S<sub>2</sub>Se<sub>3</sub>Te<sub>3</sub>Ti<sub>4</sub> (space group P3m1) by r2SCAN+rVV10 → DOS near E<sub>F</sub> (about ±0.4 eV) 0.540 states/eV per atom
Hf<sub>2</sub>S<sub>2</sub>Se<sub>4</sub>Zr, 2D form, +2.25% in-plane uniaxial strain perpendicular to the shortest lattice vector by optB86b-vdW (remark: doubtful) → CBM effective mass 0.42 mₑ
GeHf<sub>2</sub>O<sub>8</sub>Si (space group Pm) by SCAN → hole effective mass (harmonic mean over directions) 1.786 mₑ
Ge<sub>7</sub>Se<sub>6</sub>Te (space group C2/m) by r²SCAN (remark: doubtful: the gap is so narrow that the bands may be crossed or inverted) → calculated minimum direct band gap 0.089 eV
δ′-niobium nitride (space group P6<sub>3</sub>/mmc), uniaxial [0001] strain of +2%, laterally clamped by PBE → lowest zone-center optical phonon frequency (negative if imaginary) 162.9 cm-1
wurtzite zinc oxide (space group P6<sub>3</sub>mc), (11-20) biaxial strain, ε = -1.5% by WC → calculated minimum direct band gap 0.620 eV; vs experiment: unstrained ZnO (wurtzite, P63mc): band gap 3.37 eV (bulk)
ordered Ga<sub>1.5</sub>Al<sub>0.5</sub>O<sub>3</sub> (space group R3) by HSE06@PBE → calculated E<sub>g</sub> 5.08 eV; vs experiment: Ga1.5Al0.5O3 (alloy, monoclinic beta, C2/m): band gap 5.15 eV (film, XPS energy loss onset)
CdZnSn2O6 (space group R3) by LDA → CBM effective mass 0.19 mₑ
Co<sub>2</sub>Cu<sub>3</sub>Ni<sub>3</sub> (space group P4mm), (110) in-plane biaxial strain of +2%, no out-of-plane cell relaxation by PBEsol → avg. NN distance r<sub>NN</sub> 2.461 Å, minimum first-shell distance around Ni 2.449 Å, longest center-to-vertex distance in the Ni coordination polyhedron 2.546 Å
In<sub>2</sub>Ru (space group Fddd) by PBEsol → DOS near E<sub>F</sub> (about ±0.2 eV) 0.128 states/eV per atom, VRH shear modulus G 54.00 GPa, VRH Young's modulus 142.7 GPa, Poisson's ratio (Hill) 0.322, speed of sound (longitudinal, polycrystalline) 4.492 km/s, polycrystalline transverse sound velocity 2.303 km/s
Ba2SnZrO6 (space group P4/mmm) by MACE-MPA-0 (machine-learned potential) → VRH shear modulus G 82.25 GPa, VRH Young's modulus 206.5 GPa, elastic stiffness coefficient c<sub>11</sub> 259.4 GPa, elastic stiffness coefficient c<sub>12</sub> 78.09 GPa, elastic stiffness coefficient c<sub>13</sub> 80.84 GPa, elastic stiffness coefficient c<sub>33</sub> 267.4 GPa
Co2Ni2SiGe3 (space group Pm) by r²SCAN → volume 12.8 Å^3/atom
CoNiSi (space group F-43m) by SevenNet-l3i5 (machine-learned potential) → volume 12.8 Å^3/atom
ZrO2 (space group C2/m) by PBEsol (remark: doubtful: it includes the strain energy of another functional's geometry) → formation energy from the elements -3.46 eV/atom; vs experiment: ZrO2 (baddeleyite, P21/c): formation enthalpy -1097.5 kJ/mol (298.15 K)
ordered Sn<sub>0.5</sub>Ge<sub>0.5</sub>O<sub>2</sub> (space group Pnc2) by HSE06 → calculated minimum direct band gap 3.249 eV
zinc-blende ZnS, (001) biaxial strain, ε = +3% by PET-OMat-S (machine-learned potential) → energy relative to the unstrained structure 9.698 meV per atom, mean biaxial stress (tension positive) 2.474 GPa